When UAsTe (space group I4/mmm, no. 139) is calculated with HSE03, the total magnetic moment per atom is 0.72 μ_B/atom. In the lab, it shows a saturation moment per atom of 0.43 μB (magnetization).
When CrIr5As (space group P4/mmm) is calculated with WC, the total magnetic moment per atom is 0.11 μ_B/atom.
When TaSn2CrO8 (space group Immm, no. 71) is calculated with HSE06 hybrid DFT, the total magnetic moment per atom is 0.25 μ_B/atom.
When SnVSe3Te (space group Cm, no. 8) is calculated with OFR2, the total magnetic moment per atom is 0.22 μ_B/atom.
When beta-MnO2 (space group P42/mnm) is calculated with DFT (PBEsol), the total magnetic moment per atom is 0.00 μ_B/atom.
When NiK4O4 (space group C2/m, no. 12) (in the Rb4NiO4 lattice) is calculated with DFT (PBEsol), the total magnetic moment per atom is 0.22 μ_B/atom.
When C12H14MnN4O14 (space group P-1, no. 2) is calculated with HSE06 hybrid DFT, the total magnetic moment per atom is 0.11 μ_B/atom.
When KTi2F7 (space group Cmmm) is calculated with r2SCAN meta-GGA, the total magnetic moment per atom is 0.20 μ_B/atom.
When Ni3Co4Ag (space group P3m1, no. 156) (-2.25% (0001) biaxial strain, out-of-plane dimension fixed) is calculated with DFT (PBEsol), the total magnetic moment per atom is 1.02 μ_B/atom.
We ran r2SCAN meta-GGA on CoPt2Ni9 (space group P4/mmm) and found that its total magnetic moment per atom is 0.78 μ_B/atom.
We ran DFT (PBEsol) on VCo2Si2 (space group I4/mmm, no. 139) (in the Co2ZrSi2 lattice) and found that its total magnetic moment per atom is 0.18 μ_B/atom.
We ran r2SCAN meta-GGA on NiO (nickel monoxide) (space group R-3m, no. 166) ([1-100] axis strained uniaxially by +0.75%) and found that its total magnetic moment per atom is 0.00 μ_B/atom.